red lead (Pb$_3$O$_4$) by DFT-LDA => a-axis length 8.700 Å, c lattice constant 6.601 Å; vs measured: a = 8.815, c = 6.565 Å (minium)
GaF3 in R-3c by DFT-LDA => a-axis length 4.818 Å, c lattice constant 12.995 Å; vs measured: a = 5, c = 12.97 Å (VF3 type)
Sr(NO$_3$)$_2$ in #205 by AM05 => a-axis length 7.853 Å; vs measured: a = 7.826 Å (cubic)
RbSn$_2$Br$_5$ in #140 by MS2 => a-axis length 8.355 Å, c lattice constant 15.082 Å; vs measured: a = 8.433, c = 14.735 Å (tetragonal, (NH4)Pb2Br5 type, 295 K, neutron powder diffraction)